2H-stannic sulfide in P3̄m1, No. 164 | HSE06+D3 | bulk modulus 43 GPa; vs experiment: bulk modulus 27.9 GPa
NbSe3 in P21/m | HSEsol, Reuss's bound, as under hydrostatic pressure | bulk modulus 26 GPa
strontianite (SrCO3) in Pnma | r2SCAN+D3 | bulk modulus 68 GPa; vs experiment: bulk modulus 64 GPa (Brillouin scattering)
cubic lutetium sesquioxide | BLYP | bulk modulus 142 GPa; vs experiment: bulk modulus 139.74 GPa (Mn2O3 type, polycrystal, 293 K, adiabatic, 96% dense, resonance)
infinite-layer NiLaO₂ | revTPSS | bulk modulus 159 GPa
orthorhombic BeSiN2 in Pna21 | PET-OMat, Reuss's bound at 300 K, on a structure that the potential relaxed and DFT didn't | bulk modulus 218 GPa
alpha-BIBO | rVV10, Reuss's bound, as under hydrostatic pressure | bulk modulus 23 GPa; vs experiment: bulk modulus 38 GPa (high-pressure powder XRD)
BiMn2O5 in Pbam | rev-vdW-DF2 | bulk modulus 149 GPa; vs experiment: bulk modulus 138 GPa (synchrotron powder XRD in diamond anvil cell)
monoclinic copper germanium sulphide | HSEsol | bulk modulus 85 GPa
MAX-phase GaTi₂N | PBE+D3 | bulk modulus 173 GPa; vs experiment: bulk modulus 189 GPa (powder, synchrotron XRD in a diamond anvil cell to 50 GPa)
chalcopyrite silver selenogallate | LDA | bulk modulus 68 GPa; vs experiment: bulk modulus 54.8 GPa (chalcopyrite)
PbBrF (lead bromide fluoride) in P4/nmm, No. 129 | PBE0, Reuss's bound, as under hydrostatic pressure | bulk modulus 17 GPa